1. SrAuSi3 (space group I4mm), +1.5% biaxial strain in the (001) plane: GGA-PBEsol strain normal to the (001) plane -1.366 %
2. body-centered tetragonal zinc oxide, under biaxial strain of +2% in the (001) plane: vdW-DF-cx hole mass (harmonic mean over directions) 0.432 m_e, energy relative to the unstrained cell 4.286 meV/atom, mean in-plane stress, positive in tension 2.742 GPa; vs observed: unstrained ZnO (wurtzite, P63mc): hole mass 0.59 m_e (single value)
3. In4Au (space group C2/m, #12), +2% biaxial strain parallel to (100), zero out-of-plane strain: PET-OMAD-S (machine-learned potential) energy relative to the unstrained cell 5.926 meV/atom, mean in-plane stress, positive in tension 1.830 GPa
4. CuRu2 (space group I4/mcm, #140): GGA-PBEsol volume 13 Å³ per atom
5. TiTa (space group Cmmm): PBEsol+SOC density of states within about 0.2 eV of the Fermi level 1.771 states/eV per atom, mean Fermi velocity 3.349 10⁵ m/s
6. Nb2TaHfC4 (space group C2/m, #12), under biaxial strain of -2% in the (001) plane: GGA-PBE density of states within about 0.2 eV of the Fermi level 0.312 states/eV per atom
7. Li3LaBi2 (space group P-3m1), +2% biaxial strain in the (0001) plane, other dimensions held: GGA-PBEsol energy relative to the unstrained cell 5.121 meV/atom, mean in-plane stress, positive in tension 1.847 GPa
8. ordered Sc0.5Ga0.5N (space group R3m, #160): GGA-PBEsol calculated smallest direct gap 2.104 eV
9. Ta2Zn2MnO8 (space group C2/c, #15): PBE+U lattice constant a 19.66 Å, lattice constant b 5.975 Å, lattice constant c 5.317 Å, β of the conventional cell 90.10 °; vs observed: a = 19.286, b = 5.922, c = 5.228 Å (single crystal, single-crystal X-ray diffraction, on the paper's own axes)
10. Ti2PbSrO6 (space group Pmm2, #25), uniaxial ε_[010] = +3.6%, ε_⊥ = 0: GGA-PBE (remark: doubtful) hole mass (harmonic mean over directions) 1.481 m_e
11. B20 nickel monosilicide: GGA-PBEsol volume 11 Å³ per atom; vs observed: NiSi (Pnma): volume 12.09 Å³/atom (diffraction)
12. AlHf3C2 (space group P63/mmc, #194), with the lattice vectors of Ti3AlC2: r2SCAN meta-GGA mean distance to the nearest neighbour 2.254 Å, mean distance from the Hf site to its first shell of neighbours 2.178 Å
13. Pt3TeS2Se3, ultrathin sheet, biaxially strained in plane by +1%: MACE-MPA-0 (machine-learned potential) energy relative to the unstrained cell 2.022 meV/atom, mean in-plane stress, positive in tension 0.811 N/m
14. VCaSi (space group P4/nmm, #129): GGA-PBEsol formation energy -0.4 eV per atom
15. ordered Ga0.5Al0.5As0.5Sb0.5 (space group R3m, #160): TASK calculated smallest direct gap 1.584 eV
16. Ta5NbC3N3 (space group Imm2): PET-OMat-S (machine-learned potential) lowest optical phonon at the zone centre (negative if imaginary) 134.4 cm⁻¹
17. InSb3S6 (space group R3m, #160), shear strain of +2.25% between the [11-20] and [1-100] directions: vdW-DF-C09 hole mass (harmonic mean over directions) 0.754 m_e
18. tetragonal Ba122, +3% biaxial strain parallel to (001), zero out-of-plane strain: PET-OMAD-S (machine-learned potential) energy relative to the unstrained cell 20.35 meV/atom, mean in-plane stress, positive in tension 5.267 GPa
19. ordered Ba0.5Sr0.5Nb2O6 (space group P2/m, #10): GGA-PBEsol volume 15 Å³ per atom
20. AlFeMg3O6 (space group R3m, #160): PBE+U largest spin moment on one atom 4.310 μB
21. Sr3Zr3In2N2 (space group P-4m2), +2.4% biaxial strain in the (001) plane, other dimensions held: PET-OMat-S (machine-learned potential) energy relative to the unstrained cell 12.10 meV/atom, mean in-plane stress, positive in tension 3.325 GPa
22. ordered Pd3Ga0.5Al0.5 (space group P4/mmm, #123), external pressure of 1.5 GPa: GGA-PBEsol lattice constant a 3.841 Å, lattice constant c 7.701 Å, density 10.75 g/cm³, mean distance to the nearest neighbour 2.712 Å, mean distance from the Pd site to its 12 nearest neighbours 2.718 Å
23. W3Mo5N8 (space group Pmm2), Pmm2 order with 44% unlike pairs: r2SCAN meta-GGA density of states within about 0.4 eV of the Fermi level 0.353 states/eV per atom, energy relative to the Pm order -0.179 meV/atom
24. VMoI6 (space group P-31m): rVV10 volume 35 Å³ per atom
25. NiCoSi2P2 (space group R3m, #160): MACE-MPA-0 (machine-learned potential) lowest optical phonon at the zone centre (negative if imaginary) 74.03 cm⁻¹
26. germanium telluride (GeTe) (space group F-43m, #216): GGA-PBEsol energy relative to the R3m structure 355.4 meV/atom
27. ordered ZnSe0.6Te0.4 (space group Imm2, #44), -1% uniaxial strain parallel to [001]: GGA-PBEsol hole mass (harmonic mean over directions) 0.384 m_e, energy relative to the unstrained cell 0.404 meV/atom, uniaxial stress, positive in tension -0.446 GPa
28. ordered CuIn0.5Ga0.5O2 (space group P-3m1, #164): MACE-MPA-0 (machine-learned potential) shear modulus (Hill average) 43.82 GPa, Young's modulus (Hill average) 118.1 GPa, elastic constant C11 176.9 GPa, elastic constant C12 83.61 GPa, elastic constant C13 87.23 GPa, elastic constant C33 336.9 GPa
29. cuprous oxide (Cu2O) (space group Pn-3m, #224), uniaxial ε_[001] = +1.5%, ε_⊥ = 0: MACE-MPA-0+D3(BJ) (machine-learned potential) lowest optical phonon at the zone centre (negative if imaginary) 52.28 cm⁻¹
30. KMgAs (space group P4/nmm): PBEsol+D3(BJ) electron effective mass 0.15 electron masses
31. C15 Ir2Y (space group Fd-3m, #227), under biaxial strain of -1.5% in the (001) plane: GGA-PBEsol density 15.16 g/cm³, mean distance to the nearest neighbour 2.763 Å, shortest distance from Y to its first shell of neighbours 3.069 Å, longest distance from Y to its first shell of neighbours 3.230 Å, strain normal to the (001) plane 1.620 %
32. ordered RbTa0.5Nb0.5O3 (space group Pmm2, #25): HSE06@PBE calculated smallest direct gap 4.318 eV